IrSnTe₄ (space group C2/m, monoclinic) / DFT-PBEsol / atomic volume: 27.2 Å³ per atom
Ca₃Y (space group Cmmm, orthorhombic) / DFT-r2SCAN / unit-cell parameter a: 4.205 Å / cell parameter along the b axis: 6.067 Å / lattice constant c: 12.48 Å / theoretical density: 2.182 g/cc / ⟨dNN⟩: 3.661 Å / minimum distance from Ca to its nearest neighbors: 3.651 Å
CaCu (space group Pm3̄m, cubic) / PET-OMAD-S (machine-learned potential) / enthalpy of formation: 0.00 eV per atom
Fe₄CoNi₂ (space group Fmm2, orthorhombic) / DFT-r2SCAN / electronic density of states near the Fermi level (within about 0.2 eV): 0.653 states/eV per atom / DOS spin polarization near EF: -58.56 % / max. atomic spin moment ms: 2.913 Bohr magnetons
V₃Cr₃Ge₂ (space group Pmm2, orthorhombic) / DFT-r2SCAN / unit-cell parameter a: 4.627 Å / cell parameter along the b axis: 4.632 Å / lattice constant c: 4.630 Å / theoretical density: 7.599 g/cc / ⟨dNN⟩: 2.375 Å
Zr₄CoRh₅Sn₄ (space group Pm, monoclinic) / DFT-HSE06 (remark: doubtful: it includes the strain energy of another functional's geometry) / enthalpy of formation: -0.95 eV per atom
In₂Al₂AsSb₃ (space group Fmm2, orthorhombic) / PBEsol+D3(BJ) / calculated band gap: 0.33 eV
Ca₃Au₂AgAl₃ (space group P6̄2m, hexagonal) / PET-OMAD-S (machine-learned potential) / softest optical mode frequency at q = 0 (negative if unstable): 62.13 cm-1
hexagonal SrNiO3 (space group P63/mmc), +2.4% biaxial strain in the (11-20) plane / DFT-PBEsol (remark: doubtful) / electron band mass: 1.29 mₑ
BaCrS₂ (space group P4/nmm, tetragonal), -1.5% biaxial strain in the (001) plane / DFT-PBEsol / atomic volume: 22.4 Å³ per atom
Ga₄NP₂As (space group P3m1, trigonal) / DFT (LDA) (remark: doubtful: it includes the strain energy of another functional's geometry) / enthalpy of formation: -0.30 eV per atom
RhCo₂CuAl₄ (space group R3̄m, rhombohedral) / DFT-r2SCAN / enthalpy of formation: -0.59 eV per atom
InSbGeTe₄, two-dimensional (2D) nanosheet / DFT-PBEsol / unit-cell parameter a: 4.219 Å / ⟨dNN⟩: 2.929 Å / thickness between the outermost atoms: 10.49 Å
CoPtTi₂Si₄ (space group Pm, monoclinic) / DFT-r2SCAN / calculated band gap: 0.00 eV
NF (space group P1̄, triclinic) / rev-vdW-DF2 (remark: doubtful) / atomic volume: 16.3 Å³ per atom
Hg2Cd3S4Te (space group R3m) / DFT-r2SCAN / atomic volume: 27.5 Å³ per atom
Hf4Ti2SiGe3 (space group Amm2), +1.2% uniaxial strain along [100] / DFT-HSE06 / atomic volume: 17.8 Å³ per atom
BSe (space group Fmm2, orthorhombic) / HSE06+D3 / atomic volume: 16.6 Å³ per atom
CoNiGeSi (space group Pm, monoclinic), +0.5% biaxial strain in the (001) plane / DFT-PBEsol / electronic density of states near the Fermi level (within about 0.2 eV): 0.349 states/eV per atom / energy relative to the unstrained structure: 0.548 meV/atom / mean in-plane stress (negative in compression): 1.474 GPa
CoPt (space group Pnma, orthorhombic) / PBEsol+DMFT / largest long-lived d-shell local moment in the paramagnetic state: 1.290 Bohr magnetons / largest equal-time local magnetic moment of any d shell: 1.809 Bohr magnetons / mass enhancement m*/m: 2.649
CaRhCl₆ (space group R3̄, rhombohedral), +3.38% shear strain between [0001] and [11-20] / DFT-PBEsol / electronic density of states near the Fermi level (within about 0.2 eV): 0.744 states/eV per atom / energy relative to the unstrained structure: 1.519 meV/atom / shear stress: 0.631 GPa
Ti₄CoZn₃ (space group P4/mmm, tetragonal) / DFT-r2SCAN / incompressibility: 138 GPa
Co2FeB2 (space group P4/mbm) / SevenNet-0 (machine-learned potential) / C44: 126.8 GPa / Poisson's ratio νH in the Hill approximation: 0.369 / longitudinal wave speed cL in a polycrystal: 6.988 km/s / polycrystalline transverse sound velocity: 3.179 km/s / elastic-constant Debye temperature TD: 521.7 K
CrN (space group P63/mmc), -1% uniaxial strain along [1-100] / DFT-r2SCAN / atomic volume: 8.0 Å³ per atom [lab value: unstrained CrN (Fm-3m): volume 8.92 Å³/atom (diffraction)]